Calculated properties

crystal; space group; system; theory; remark; volume per atom [A^3/atom]; expt.
PdNi3Pt2Si2 (palladium nickel platinum silicide); Pm; -; DFT-PBE; -; 13.0; -
CdHgTe2; Pmc21; +1.2% uniaxial strain along [100]; AM05; -; 35.2; -
MgIn2O4 (magnesium indium oxide); I4/mmm; -; SevenNet-0 (machine-learned potential); -; 12.2; -
Ga5As3Sb2; Cm; -3.6% biaxial strain in the (001) plane; DFT-PBEsol; -; 23.8; -
RbAgO; I4/mmm; -; DFT-PBE; -; 25.8; volume = 23.74 Å³/atom (diffraction)
orthorhombic hydrogen chloride; -; -; rev-vdW-DF2; doubtful; 18.7; volume = 19.77 Å³/atom (diffraction)
ScAuTi2O6 (scandium gold titanium oxide); I-42m; -; MACE-MPA-0 (machine-learned potential); -; 11.1; -
C1 Ca3 Te1; Pm-3m; -1.5% uniaxial deformation along [001]; TPSS; -; 25.2; -
Mg2CrMoO8; Amm2; -; PBE+U; -; 13.2; -
Cs2LiLuCl6; R-3m; -; WC; -; 28.1; -
zinc-blende HgSe; F-43m; +0.75% biaxial strain in the (001) plane; DFT (LDA); -; 27.9; unstrained HgSe (F-43m): volume = 28.15 Å³/atom (diffraction)
NaMn2BiO4 (sodium manganese bismuth oxide); P4/nmm; -; PBE+U; -; 16.4; -